First-principles data

⅔ F + ⅓ Cl on the Si face of 3C-SiC(111) by our DFT code (r2SCAN) => ionization energy 7.79 eV
Pt2Si (Fm-3m), (111) surface by DFT-PBE => surface energy σ 1.1 J/m^2
GdNaO2 (I41/amd, No. 141) by DFT (r2SCAN) => net magnetic moment μ 0.0 Bohr magnetons per atom
H3C-Si-NH-Si-F dimer configuration by DFT-PBE => strain and steric energy 0.26 eV per dimer, E_ion 4.15 eV
PdY2Ca (Pnma, No. 62) by DFT (r2SCAN) => net magnetic moment μ 0.1 Bohr magnetons per atom
Os4ThCsP4(001) surface (P4/mmm, No. 123) by DFT-PBE => surface energy σ 0.3 J/m^2
GeIBr (R-3m, No. 166) by HSE06+D3 => volume 31 Å^3/atom
NaVO3·H2O (Pna21, No. 33) by DFT (r2SCAN) => formation energy per atom -1.9 eV/atom
cotunnite (lead(II) chloride) by hybrid DFT (HSE06) => calculated electronic band gap 4.8 eV [experimental value: band gap 4.86 eV (orthorhombic, 5 K, from n=1 and n=2 excitons, assumed hydrogenic, exciton series)]
InLa2Br (R-3m, No. 166) by r2SCAN+rVV10 => formation energy per atom -1.0 eV/atom
Ni2ZnGe (Fm-3m) by DFT-PBE => density ρ 8.62 g/cm³, formation energy ΔEcp relative to the most competing phases 53 meV atom⁻¹, atomisation energy per atom 3.81 eV/atom, DOS at EF 0.52 per eV per atom
CsMnO4 (cesium permanganate) (F-43m, No. 216) by r2SCAN+U => volume 21 Å^3/atom [experimental value: CsMnO4 (Pnma): volume 19.32 Å³/atom (diffraction)]
Ta2CuLiS4(0001) surface (R-3m, No. 166), another cut by DFT (r2SCAN) (remark: may be polar) => surface energy σ 1.2 J/m^2
NiAs-type titanium monosulfide(10-11) surface by DFT-PBE => surface energy σ 1.2 J/m^2
Al2Ga34N36 containing mercury as an impurity by HSE06 configuration-coordinate curves (equal parabolas), with PBE+U band edges corrected to HSE06 => classical barrier for hole capture 0.702 eV
Mg(OH)2 (magnesium hydroxide) (R-3m, No. 166), (0001) surface by r2SCAN+rVV10 => E_vac − E_VBM 4.7 eV
Os(0001) surface at a temperature of 50 °C and a pressure of 1000 Pa by VASP (RPBE) (remark: counted from water less hydrogen) => energy of O(ads) 0.07 eV
OV⁰ in strained 3C-SiC with ε = (+0.5%, +0.5%, 0%) by r2SCAN with broken-symmetry determinants => singlet energy relative to the triplet 0.19 eV
beryllium-doped BAs with a dopant concentration of 10^19.36 cm⁻³, annealed at 700 °C after growth at 800 °C, an anion share of 0 and a hydrogen partial pressure of 10^−1 bar by HSE (25% exact exchange, 33% in cubic BN) defect energies in mass action (remark: an upper limit) => log10 of the compensating charge density in cm⁻³ 12
PtSrBa(111) surface (F-43m, No. 216) by DFT-PBE => surface energy σ 0.4 J/m^2
LaCoGe (P4/nmm) by r2SCAN+rVV10 => volume 21 Å^3/atom [experimental value: volume 20.60 Å³/atom (diffraction)]
CuTe2I (P21/c, No. 14) by r2SCAN+rVV10 => volume 31 Å^3/atom [experimental value: volume 30.99 Å³/atom (diffraction)]
HfSnP2O8 (C2/c, No. 15) by DFT (r2SCAN) => formation energy per atom -2.6 eV/atom
HfO2: the (−111) surface of monoclinic HfO2 with 1 O and 4 H added, structure f19574 by our DFT code (PBEsol) => ΔE vs. initial structure -1.99 eV
ErPbTlO3 (Pnma, No. 62) by PBEsol, with faces that a learned potential relaxed and DFT didn't => nanoparticle formation energy ΔEf at a size of 5 nm, using slab models relaxed only with a machine-learned interatomic potential -1.923 eV/atom
Ni2DyGe2(001) surface (I4/mmm, No. 139) by PET-MAD (on structures that it relaxed, not DFT) => N2 dissociation barrier starting from the gas-phase molecule, with energies and relaxed structures from a machine-learned interatomic potential 0.69 eV, N2 dissociation barrier from the adsorbed state, with energies and relaxed structures from a machine-learned interatomic potential 1.30 eV
Pd/Rh(100) grown at 600 K with a flux of 7 ML s⁻¹ by PBE barriers and bonds in kinetic Monte Carlo => decimal logarithm of the island density per square centimetre 12.19, uncovered fraction of the seed surface after depositing 1 ML 2.72 %
Nd2Ni3IrP4 (P-4m2), (001) surface by DFT (r2SCAN) => Ead (intact CH4, r2SCAN) -0.10 eV
Ba2CuO2Br (R-3m), (10-11) surface by r2SCAN+rVV10 => surface energy σ 0.7 J/m^2
hBN with C on B(0,0) B(1,1) N(0,0) and Be on B(1,0) at (+3, +3)% strain by ΔSCF with r2SCAN (spin-purified singlet) => zero-phonon line energy 2.926 eV
Li2BN2 (I4/mmm, No. 139) by DFT-PBE => largest local moment 0.23 μB, magnetization 0.19 T, Fermi-level spin polarization magnitude 93 %, energy change from FM to the most stable non-FM ordering 0.0 meV per magnetic atom
Al4HoNaC4 (P-3m1, No. 164) by DFT (r2SCAN) => formation energy per atom -0.3 eV/atom